Calculated properties

MACE-MPA-0 (machine-learned potential) predicts that rhombohedral Y5Mn3Sb8 (space group R-3m) (remark: without LO-TO splitting) has a highest phonon wavenumber at q = 0 (without LO–TO splitting) of 190 cm⁻¹.

r2SCAN+rVV10 gives trigonal ScGe2SbTe5 (space group P3m1) ((0001) in-plane biaxial strain of -1%) an E_strained − E_unstrained of 1.752 meV atom⁻¹ and a half-trace of the in-plane stress tensor (compression negative) of -0.940 GPa.

BEEF-vdW predicts that orthorhombic Co4Ni (space group Immm) has a density of states within about 0.2 eV of the Fermi energy of 1.163 states/eV per atom, a spin polarisation of the electronic states near the Fermi level of -75.56 % and a maximum atom-resolved spin moment of 1.721 μB.

SevenNet-l3i5+D3(BJ) (machine-learned potential) predicts that monoclinic Ba2LaNbO6 (space group C2/m) has a cell volume per atom of 16.4 A^3/atom. In the lab, it shows a volume of 15.61 Å³/atom (300 K, diffraction).

DD-PBE0 gives ZrS2O8 (space group C2/m) (on the lattice of PtS2O8) a theoretical E_gap of 7.00 eV.

WC gives HfZrTi2O8 (space group P-42m) a theoretical E_gap of 2.38 eV.

HSE06+D3(BJ) predicts that C16H11ClO (space group P1) has a theoretical min. direct gap of 3.053 eV and an orientationally averaged effective hole mass (harmonic average) of 2.582 m_e.

EAM (force field) predicts that tetragonal CoCu8 (space group I4/mmm) has a cell volume per atom of 11.8 A^3/atom.

SevenNet-0 (machine-learned potential) predicts that tetragonal TaW6Ru (space group P4/mmm) has a formation energy of -0.11 eV atom⁻¹.

HSE06 predicts that orthorhombic CoFeBi2O8 (space group Cmmm) (biaxially strained by +2.25% in the (100) plane, cell otherwise fixed) has a magnetization M of 0.40 μB per atom.

MS1 predicts that orthorhombic Ir2GaB (space group Cmcm) has a density of states within about 0.2 eV of the Fermi energy of 0.277 states/eV per atom.

TM predicts that hexagonal TaCu5 (space group P-62m) (+3% [0001] uniaxial strain) has a density of states within about 0.2 eV of the Fermi energy of 0.393 states/eV per atom.

MACE-MPA-0 (machine-learned potential) gives monoclinic ordered Hf0.5Zr0.5Ta2MoC3 (space group Pm) (biaxially strained by +1.5% in the (010) plane, cell otherwise fixed) an E_strained − E_unstrained of 10.98 meV atom⁻¹ and a half-trace of the in-plane stress tensor (compression negative) of 9.088 GPa.

HSE06 gives tetragonal ScPb2TaO6 (space group P4/mmm) a theoretical E_gap of 3.18 eV.

SevenNet-l3i5 (machine-learned potential) gives CuGeP2 (space group I-42d) a K0 of 92 GPa.

PBEsol predicts that orthorhombic ordered CdS0.5Se0.5 (space group Pmmn) (remark: doubtful) has a density of states within about 0.2 eV of the Fermi energy of 0.216 states/eV per atom.

PET-OMat-S (machine-learned potential) predicts that Pd5Ag4 (space group I4/mmm) has a cell volume per atom of 16.3 A^3/atom.

PBEsol gives trigonal ZnSnCl6 (space group P312) an orientationally averaged effective hole mass (harmonic average) of 0.895 m_e, a VRH shear modulus G of 18.13 GPa, an isotropic Young's modulus in the Voigt–Reuss–Hill (VRH) scheme of 47.26 GPa, an elastic stiffness coefficient c11 of 63.34 GPa and an elastic stiffness coefficient c12 of 27.24 GPa.

r2SCAN+rVV10 predicts that MgCdNi4Ga2 (space group Cmmm) has a formation energy of -0.21 eV atom⁻¹.

LDA predicts that orthorhombic AgCd2GaO4 (space group Ama2) (remark: doubtful: it includes the strain energy of another functional's geometry) has a relative energy E_rel (reference: I-42m ordering) of 35.61 meV atom⁻¹.

PET-OMat-S (machine-learned potential) predicts that triclinic LiB3S5 (space group P1) has a formation energy of -0.56 eV atom⁻¹.

LDA predicts that monoclinic FeNb2S6 (space group Cc) (remark: doubtful: it includes the strain energy of another functional's geometry) has a formation energy of -1.02 eV atom⁻¹.

PBEsol gives trigonal K2LiCrH6 (space group P-3m1) a magnetization M of 0.30 μB per atom.

r2SCAN+D3(BJ) gives rhombohedral Y3InTe6 (space group R3m) (in the Bi3InTe6 lattice) a theoretical E_gap of 0.55 eV.

PBEsol gives rhombohedral Fe3Pb2 (space group R-3m) a density of states within about 0.2 eV of the Fermi energy of 0.607 states/eV per atom, a spin polarisation of the electronic states near the Fermi level of -0.96 % and a maximum atom-resolved spin moment of 2.217 μB.

MACE-MPA-0+D3(BJ) (machine-learned potential) gives monoclinic Ag2CdGeSe3Te (space group Cm) (-1% [100] uniaxial strain) a cell volume per atom of 27.4 A^3/atom.

HSE06 gives chalcopyrite cadmium silicon diarsenide ((100) in-plane biaxial strain of -1.5%) an electron effective mass of 0.09 m_e.

r2SCAN+rVV10+SOC predicts that SrPdAl3 (space group I4mm) has a density of states within about 0.2 eV of the Fermi energy of 0.410 states/eV per atom.

r2SCAN gives Si4GeSn3 (space group P3m1) (+0.8% biaxial strain in the (0001) plane) a lattice constant a of 4.199 Å, a unit-cell parameter c of 13.62 Å, a density of 4.318 g/cc, an average nearest-neighbor distance of 2.516 Å, a shortest Ge–neighbor distance in the first coordination shell of 2.529 Å and a maximum distance from Ge to its first-shell neighbors of 2.675 Å.

PBEsol predicts that half-Heusler YNiSb ((001) in-plane biaxial strain of +0.8%) has a theoretical min. direct gap of 1.222 eV.

r2SCAN predicts that orthorhombic CrFe3 (space group Pmmn) has a cell volume per atom of 10.2 A^3/atom.

PBEsol predicts that monoclinic La3AuO6 (space group P2/m) has an electron effective mass of 1.42 m_e.